Computed values

| Formula | Symmetry | Case | Method | Remark | Result | measured |
|---|---|---|---|---|---|---|
| orthorhombic Zn2MgSe2Te | Imm2 | - | DFT-HSE06 | - | calculated largest gap near EF 2.140 eV; calculated energy gap between occupied and unoccupied states 2.140 eV | - |
| monoclinic InSr2SbO6 | P2_1/c | Cl-on-O substitution (site 3 of 3), 1 out of 24 | EV93 | - | calculated largest gap near EF 1.909 eV; calculated energy gap between occupied and unoccupied states 0.000 eV | undoped InSr2SbO6 (P21/c): band gap = 4.2 eV (powder, diffuse reflectance) |
| β-MoMgO4 | C2/m | Ag-on-Mo substitution (site 1 of 2), 1 out of 4 | DFT-HSE06 | - | calculated largest gap near EF 1.591 eV; calculated energy gap between occupied and unoccupied states 1.591 eV; total spin magnetic moment of the cell 3 μ_B; largest atomic spin magnetic moment 0.841 μ_B | MoMgO4 (C2/m): optical gap = 4.97 eV (the energy at which the edge's Urbach tails converge, from 100 to 500 K, by optical absorption, on a single crystal) |
| cubic VRbN2 | Fd-3m | - | AM05 | - | calculated largest gap near EF 0.531 eV; calculated energy gap between occupied and unoccupied states 0.531 eV | - |
| CuPN2 | I-42d | - | LAK | - | calculated largest gap near EF 2.276 eV; calculated energy gap between occupied and unoccupied states 2.276 eV | - |
| chalcopyrite SnZnP2 | I-42d | Si-on-Sn substitution, 1 out of 8 | DFT-r2SCAN | - | calculated largest gap near EF 1.461 eV; calculated energy gap between occupied and unoccupied states 1.461 eV | undoped SnZnP2 (I-42d): band gap = 1.68 eV |
| trigonal Zn3S2Se | P3m1 | Bi-on-Se substitution, 1 out of 4 | DFT-HSE06 | doubtful | calculated largest gap near EF 0.892 eV; total spin magnetic moment of the cell 0.000 μ_B; largest atomic spin magnetic moment 0.000 μ_B | - |
| HCoOCl | P63mc | Fe substituting for Co, 25% Fe | r²SCAN+rVV10 | doubtful: the run may have ended in a false, metastable or unconverged electronic or spin state | calculated largest gap near EF 1.185 eV; calculated energy gap between occupied and unoccupied states 0.000 eV | - |